Simulation summary

RuBa2LiO6(110) slab [#225], 8.5 Å thick layer
functional: PBEsol+DMFT
max. long-lived d moment (PM state): 1.643 μ_B
largest instantaneous d-shell moment m_inst: 2.170 μ_B

Al5Ga2P4As3 [#160], neutral missing aluminum atom (site 1 of 5), 42-atom host supercell, chemical potentials taken from the elemental phases
functional: PBEsol+D3(BJ)
remark: doubtful: it includes the strain energy of another functional's geometry
ΔEf: 5.3 eV

Zr4PtGa3 [Pmm2], Pd substituting for Pt, 1 in 4
functional: DFT (LDA)
remark: doubtful: it includes the strain energy of another functional's geometry
energy of substitution: 0.9 eV

Ag2TeSO6 [Cm]
functional: rev-vdW-DF2
remark: doubtful: the cell and its end members may not have kept one structure
alloy formation enthalpy from the C2/m parent compounds AgSO3 and AgTeO3: 16.95 meV/atom

V5CoPt4 [P4/mmm]
functional: DFT-PBEsol
lowest Γ-point phonon frequency excluding acoustic modes (imaginary reported as negative): 52.26 1/cm

AgPd3Ca2 [#166]
functional: DFT-r2SCAN
cell parameter a: 5.527 angstrom
lattice parameter c: 13.22 angstrom

Al3ZnCa3Ge2 [#189], neutral aluminum-on-germanium antisite defect, 27-atom host supercell, chemical potentials taken from the elemental phases
functional: DFT-r2SCAN
ΔEf: 1.1 eV

4H-Ag [#194], substitutional hafnium impurity (site 1 of 2), 1 in every 36 substituted
functional: r2SCAN+SOC
electronic DOS in a window of about ±0.4 eV centered on the Fermi energy: 0.302 states/eV per atom

InSc4GeC2 [#187], neutral germanium self-interstitial, 32-atom host supercell, chemical potentials taken from the elemental phases
functional: DFT-HSE06
remark: doubtful: it includes the strain energy of another functional's geometry
ΔEf: 1.8 eV

Nb2Zr3N5(100) slab [#12], 13.8 Å thick layer
functional: DFT-r2SCAN
vacuum work function: 4.5 eV

SnPdSe3 [#11], atomically thin sheet, 2L
functional: r2SCAN+D3(BJ)
avg. NN distance rNN: 2.579 angstrom
thickness d from the bottommost to the topmost atom: 15.52 angstrom
mean interlayer d-spacing: 9.171 angstrom

AgPt4 [#87]
functional: EAM (force field)
cell volume per atom: 15 A^3/atom

Ta2O5 [#59]
functional: DFT-r2SCAN
computed largest gap near EF: 2.864 eV
computed HOMO-LUMO energy gap ΔEHL: 2.864 eV
measured: Ta2O5 (phase not stated): band gap = 4.0 eV (approximate)

VZr4N4 [#87]
functional: PET-OMat-S (machine-learned potential)
lowest Γ-point phonon frequency excluding acoustic modes (imaginary reported as negative): 128.5 1/cm

AlB2-type NbB2 [#191]
functional: r2SCAN-L
electronic DOS in a window of about ±0.4 eV centered on the Fermi energy: 0.352 states/eV per atom

rock-salt GaP [#225]
functional: DFT-HSE06
cell volume per atom: 17 A^3/atom
measured: GaP (F-43m): volume = 20.24 Å³/atom (diffraction)